We ran vdW-DF3-opt1 on ordered Hf₀.₇₅Zr₀.₂₅N (Cmmm) and found that its volume per atom is 12 Å^3/atom. We ran rev-vdW-DF2 on Li₄NCl (R3̄m) and found that its volume per atom is 13 Å^3/atom. We ran LDA on BeCN2 (I-4m2) (+1% uniaxial strain along [001]) and found that its volume per atom is 9 Å^3/atom. When Ti3Te2 (I4/mmm) is calculated with HSE06+D3(BJ), the volume per atom is 20 Å^3/atom. We ran PBEsol on MgPtP (P6̄m2) and found that its volume per atom is 17 Å^3/atom. When rocksalt PbSe (Fm3̄m) is calculated with r2SCAN, the volume per atom is 29 Å^3/atom. In the lab, it shows a volume of 28.45 Å³/atom (120 K, diffraction). We ran MACE-MPA-0 (machine-learned potential) on MgPdCuSi (F4̄3m) and found that its volume per atom is 14 Å^3/atom. When rutile OsO₂ is calculated with r2SCAN+SOC, the volume per atom is 11 Å^3/atom. As measured, OsO2 (P42/mnm) has a volume of 10.75 Å³/atom (diffraction). We ran PBEsol on GdVO₄ (P4/nbm) and found that its volume per atom is 12 Å^3/atom. In the lab, GdVO4 (I41/amd) shows a volume of 13.63 Å³/atom (diffraction). We ran PET-OMat-S (machine-learned potential) on Na₂ThAs₂ (P3̄m1) ((112̄0) plane strained biaxially by -1.2%) and found that its volume per atom is 26 Å^3/atom. We ran PET-OMat-S (machine-learned potential) on Pb4GeSn3 (P-43m) and found that its volume per atom is 39 Å^3/atom. When LiNbOsSi (F-43m) is calculated with PBEsol, the volume per atom is 14 Å^3/atom. When CaPS₂Br (C2/m) is calculated with r2SCAN+D3(BJ), the volume per atom is 25 Å^3/atom. We ran BEEF-vdW on Ga₄Se₂TeS₃ (P1) and found that its volume per atom is 26 Å^3/atom. We ran HSE06 on hexagonal Mn₃Ge (P6₃/mmc) (under uniaxial strain of -2.25% in the [0001] direction) and found that its volume per atom is 16 Å^3/atom. We ran PBEsol on Hf2ZnIn (P4/mmm) and found that its volume per atom is 19 Å^3/atom. We ran rev-vdW-DF2 on PdPtH₆ (R3̄) and found that its volume per atom is 9 Å^3/atom. We ran TM on Sr2Mg2SiGe (P4mm) (-2.25% uniaxial strain along [110]) and found that its volume per atom is 25 Å^3/atom. When NaKAuP (Ama2) is calculated with MACE-MPA-0 (machine-learned potential), the volume per atom is 26 Å^3/atom. We ran r2SCAN-L on SbTe (I4/mmm) and found that its volume per atom is 32 Å^3/atom. When Ta₂Ti₃Ir (R3̄m) is calculated with PBEsol, the volume per atom is 16 Å^3/atom. We ran PBEsol on BeCd₂Zn₂Se₅ (Imm2) and found that its volume per atom is 23 Å^3/atom. We ran rVV10 on TiSe₂ (R3m) and found that its volume per atom is 23 Å^3/atom. Measurements on TiSe2 (P-3m1) find a volume of 21.60 Å³/atom (diffraction). When CuSbS (Pmn2₁) is calculated with PET-OMat-S (machine-learned potential), the volume per atom is 20 Å^3/atom.